Simulation summary

* LuAlC in P2₁/m: PET-MAD-S 1.6 (machine-learned potential) average volume per atom 15.2 Å3/atom
* Mg3Zn5O8 in Pm: rigid-ion Morse (force field) average volume per atom 11.8 Å3/atom
* Pb2Sn2HgS5 in Cm: DFT-r2SCAN average volume per atom 25.9 Å3/atom
* In4AlPSb4 in Imm2: DFT-PBEsol average volume per atom 31.3 Å3/atom
* ordered WTe₀.₇₅Se₂.₂₅ in P1: r2SCAN+rVV10 average volume per atom 21.9 Å3/atom
* BaGe2 in P6/mmm: WC average volume per atom 27.5 Å3/atom [measured: BaGe2 (I41/amd): volume 27.93 Å³/atom (diffraction)]
* Mg₄Pd₂Ag₃ in P3̄m1: r2SCAN+D3(BJ)-ATM average volume per atom 16.7 Å3/atom
* Sc8Ni6InSn in P2/m: DFT-r2SCAN average volume per atom 17.3 Å3/atom
* TiCu3 in Pmmn: DFT-r2SCAN average volume per atom 12.6 Å3/atom
* NaCl-type plutonium selenide: DFT-r2SCAN average volume per atom 26.2 Å3/atom [measured: volume 24.05 Å³/atom (diffraction)]
* MgMo₂Si₂ in P4/mbm: PET-OMAD-S (machine-learned potential) average volume per atom 14.4 Å3/atom
* Ni₅S₈ in C2/m: DFT-r2SCAN average volume per atom 14.9 Å3/atom
* Mn₂HfZr₂S₈ in C2/m: GAM average volume per atom 22.6 Å3/atom
* Cd2Hf2Pt3 in Cm: DFT-PBEsol (remark: doubtful: it relaxed to a cell whose proportions differ from the given one's by over 8%) average volume per atom 18.7 Å3/atom
* Sn₃S₄Se₂ in R3: HSE06+D3 average volume per atom 24.5 Å3/atom
* WGaSe₄ in C2/m: revTPSS average volume per atom 21.4 Å3/atom
* LuInI6 in C2: PBEsol+D3 average volume per atom 38.1 Å3/atom
* OsTeSe in P2/m: DFT-r2SCAN average volume per atom 21.1 Å3/atom
* NiCuAl₂ in Fm3̄m: DFT-PBEsol average volume per atom 12.2 Å3/atom
* Pt₃PdNi₂Si₆ in Pmm2: HISS average volume per atom 13.2 Å3/atom
* Ga₂AlN₂P in Imm2: PET-MAD-S 1.6 (machine-learned potential) average volume per atom 13.7 Å3/atom
* CaLaAl2Si2 in C2/m: r2SCAN+SOC average volume per atom 22.8 Å3/atom
* Hf₃Pd₂NiGaAl₂ in Amm2: r2SCAN+rVV10 average volume per atom 16.5 Å3/atom
* Nb₃ON₂ in P4/mmm: SOGGA average volume per atom 12.3 Å3/atom